Simulation summary

## Ca$_{2}$Cu$_{2}$Sn$_{3}$ (space group #63)
r2SCAN+rVV10 results
volume per atom: 22.7 Å³/atom

## HgHSF (space group #11)
HSE06+D3 results
volume per atom: 18.8 Å³/atom

## Sc$_{2}$TiO$_{5}$ (space group #14)
DFT-r2SCAN results
volume per atom: 12.5 Å³/atom

## RuCd2Cl6 (space group #58)
r2SCAN+rVV10 results
volume per atom: 22.2 Å³/atom

## K$_{3}$InAs$_{2}$ (space group #72)
r2SCAN+rVV10 results
volume per atom: 32.9 Å³/atom

## NbMnSi (space group #189)
SCAN results
volume per atom: 14.2 Å³/atom
experiment: volume 14.07 Å³/atom (diffraction)

## AuCaC4 (space group #51)
DFT-r2SCAN results
volume per atom: 13.9 Å³/atom

## BaYCuTe$_{2}$Se (space group #63)
r2SCAN+rVV10 results
volume per atom: 28.7 Å³/atom

## Sr21B6N20 (space group P2)
DFT-r2SCAN results
volume per atom: 18.3 Å³/atom

## RbHf$_{7}$N$_{8}$ (space group #166)
DFT-r2SCAN results
volume per atom: 12.6 Å³/atom

## MnIr2 (space group I4/mmm)
DFT-r2SCAN results
volume per atom: 13.8 Å³/atom

## K$_{5}$AgPb$_{3}$I$_{12}$ (space group #6)
HSEsol results
volume per atom: 46.6 Å³/atom

## BaCu2O4 (space group Pnma)
DFT-r2SCAN results
volume per atom: 15.7 Å³/atom

## calcium boride (space group #221)
r2SCAN+rVV10 results
volume per atom: 10.1 Å³/atom
experiment: volume 10.17 Å³/atom (diffraction)

## K$_{3}$BiCl$_{6}$ (space group #14)
HSEsol results
volume per atom: 31.2 Å³/atom

## lead hafnium oxide (space group #62)
DFT-r2SCAN results
volume per atom: 13.9 Å³/atom
experiment: PbHfO3 (Pbam): volume 14.12 Å³/atom (diffraction)